Computed values

Calculations on a (110)-oriented surface of wolframite-type MgMoO4 (3.6 Å film) with HISS yield a theoretical smallest direct gap of 6.048 eV. Experiment gives bulk MgMoO4 (C2/m) a band gap of 4.97 eV (single crystal, optical absorption edge). Calculations on a (100)-oriented surface of Hg3ZnSe4 (I-42m, No. 121) (12.0 Å film) with GAM yield a theoretical smallest direct gap of 0.612 eV. Calculations on a (010)-oriented surface of Mg2Zn3SSe4 (Cm, No. 8) (6.0 Å film) with r²SCAN yield a theoretical smallest direct gap of 2.885 eV. With N12, we obtain for a (010)-oriented surface of NbVO5 (P2_1/m, No. 11) (9.2 Å film) a theoretical smallest direct gap of 1.498 eV. Calculations on the (010) surface of TlCuTiTe3 (P21/m) (7.8 Å film) with HSE06 yield a theoretical smallest direct gap of 1.341 eV. With HSE06, we obtain for a thin (10-11)-oriented layer of Rb2HfCl6 (about 12 Å thick ({111} on the underlying cubic axes), with Cs for the outermost Rb) a theoretical smallest direct gap of 5.592 eV. With HSE12+SOC, we obtain for the (10-10) surface of BeZn2STe2 (P63mc) (10.4 Å film) a theoretical smallest direct gap of 2.479 eV. Calculations on a 2D slab of BiTe2 (C2/m, No. 12) (1 layer) with HISS yield a theoretical smallest direct gap of 1.791 eV and a hole effective mass m_h* harmonically averaged over directions of 0.196 m₀. With HSE06, we obtain for a (100)-oriented surface of RbKMgH4 (I4mm, No. 107) (4.1 Å film) a theoretical smallest direct gap of 3.521 eV. Calculations on a (001)-oriented surface of Tl2CdGeSe4 (I-42m, No. 121) (16.7 Å film) with HSE06 yield a theoretical smallest direct gap of 0.462 eV. When bulk Tl2CdGeSe4 (tetragonal, I-42m) is measured, the band gap is 1.71 eV. With r²SCAN, we obtain for the (010) surface of InGa3N2As2 (Cm) (3.6 Å film) a theoretical smallest direct gap of 2.119 eV. Calculations on a (110)-oriented surface of SnGe5 (Cmc2_1, No. 36) (12.3 Å film, hydrogen-capped) with HISS yield a theoretical smallest direct gap of 1.766 eV.